First-principles data

With DFT-PBEsol, we obtain for epsilon-tantalum nitride [P-62m] a formation enthalpy of -1.39 eV/atom. Experimentally, TaN (phase not stated) has a formation enthalpy of -58.2 kcal/mol, or -1.26 eV/atom (298 K).
Calculations on Li2TaNbO6 [R-3] with DFT-PBEsol (remark: doubtful: it includes the strain energy of another functional's geometry) yield a formation enthalpy of -2.77 eV/atom.
Calculations on trigonal NbVC [P3m1] with DFT-PBEsol yield a formation enthalpy of -0.49 eV/atom.
Calculations on Li4SiGeO6 [Cm] with DFT (LDA) yield a formation enthalpy of -2.48 eV/atom.
Calculations on monoclinic ordered Hf0.25Zr0.5Ti0.25O2 [Pm] with DFT-PBEsol yield a formation enthalpy of -3.31 eV/atom.
With PET-OMAD-S (machine-learned potential), we obtain for monoclinic In4N3As [Cm] a formation enthalpy of 0.12 eV/atom.
Calculations on trigonal W3TiSi2C6 [P31m] with MACE-MPA-0 (machine-learned potential) yield a formation enthalpy of 0.17 eV/atom.
With DFT (LDA), we obtain for IrCoCdSi [P4mm] a formation enthalpy of -0.35 eV/atom.
Calculations on rhombohedral PbTl2GeTe2 [R3m] with DFT (LDA) yield a formation enthalpy of 0.03 eV/atom.
With MACE-MPA-0 (machine-learned potential), we obtain for rock-salt lead selenide a formation enthalpy of -0.58 eV/atom. In the lab, it shows a formation enthalpy of -102.9 kJ/mol (298 K).
Calculations on baddeleyite-type hafnia with PW91 (remark: doubtful: it includes the strain energy of another functional's geometry) yield a formation enthalpy of -3.60 eV/atom. Experimentally, it has a formation enthalpy of -1144.7 kJ/mol (monoclinic, 298 K).
With DFT (LDA), we obtain for a free-standing 2D crystal of ZrSnSe3S a formation enthalpy of -0.78 eV/atom.
With DFT-PBEsol, we obtain for monoclinic Bi2P2Te2S [P2/m] a formation enthalpy of 0.10 eV/atom.
With WC, we obtain for Li6Sb2Se3S3 [P1] (remark: doubtful: it includes the strain energy of another functional's geometry) a formation enthalpy of -0.89 eV/atom.
Calculations on monoclinic Mn2P2As3Br2Cl [Cm] with vdW-DF-cx (remark: doubtful: it includes the strain energy of another functional's geometry) yield a formation enthalpy of -0.26 eV/atom.
Calculations on a free-standing 2D crystal of 2H-tantalum disulfide (1-layer-thick film) with PBE+D3(BJ) yield a formation enthalpy of -1.08 eV/atom.
With PW91, we obtain for rhombohedral KCuNb2O6 [R32] (remark: doubtful: it includes the strain energy of another functional's geometry) a formation enthalpy of -2.20 eV/atom.
Calculations on tetragonal CoNiAlIn [I4/mmm] with DFT-PBEsol yield a formation enthalpy of -0.24 eV/atom.
With DFT-PBE, we obtain for monoclinic Al3Ga3AsP5 [Cm] (remark: doubtful: it includes the strain energy of another functional's geometry) a formation enthalpy of -0.50 eV/atom.
With PET-OMat-S (machine-learned potential), we obtain for orthorhombic IrSbS [Pmn21] a formation enthalpy of -0.45 eV/atom.
Calculations on tetragonal ordered BTa0.5Nb0.5O4 [I-4m2] with DFT-PBE yield a formation enthalpy of -2.64 eV/atom.
Calculations on monoclinic W2HfMoS4Se4 [Pm] with r2SCAN+rVV10 (remark: doubtful: it includes the strain energy of another functional's geometry) yield a formation enthalpy of -0.93 eV/atom.
With vdW-DF-cx, we obtain for Pt2Al3 [P-3m1] (remark: doubtful: it includes the strain energy of another functional's geometry) a formation enthalpy of -0.92 eV/atom. Experimentally, it has a formation enthalpy of -475 kJ/mol (quoted from the de Boer and Pretorius compilations).
With LAK, we obtain for monoclinic Ir4PdPtNi2Si8 [Cm] (remark: doubtful: it includes the strain energy of another functional's geometry) a formation enthalpy of -0.57 eV/atom.
Calculations on a free-standing 2D crystal of monoclinic MgSn2GeO4 [Pm] (1-layer-thick film) with rVV10 yield a formation enthalpy of -1.53 eV/atom.
Calculations on orthorhombic VCoSi [Pnma] with DFT-r2SCAN yield a formation enthalpy of -0.55 eV/atom.
Calculations on tetragonal ordered Si2Sn0.5Ge0.5C [I-4] with DFT-PBEsol yield a formation enthalpy of 0.22 eV/atom.
With MACE-MPA-0 (machine-learned potential), we obtain for rhombohedral ScInGa2O6 [R3] a formation enthalpy of -2.31 eV/atom.
With rev-vdW-DF2, we obtain for monoclinic ordered InTe0.5Se0.25S0.25 [Cm] a formation enthalpy of -0.38 eV/atom.
With DFT-PBE, we obtain for a free-standing 2D crystal of Mo3Nb2VS12 a formation enthalpy of -0.93 eV/atom.
With PBE+D3, we obtain for monoclinic ordered Sn0.25Si0.25Ge0.5O2 [P2] a formation enthalpy of -1.82 eV/atom.
With MACE-MPA-0 (machine-learned potential), we obtain for monoclinic ScAlTaNbO8 [P2] a formation enthalpy of -3.12 eV/atom.